DFT results

BEEF-vdW run on Ag2Al4CuIr (P3m1), +1% biaxial strain in the (0001) plane finished: mean atomic volume = 16.5 Å3/atom
BEEF-vdW run on theta-aluminum oxide finished: mean atomic volume = 9.7 Å3/atom; vs measured: volume = 9.37 Å³/atom (diffraction)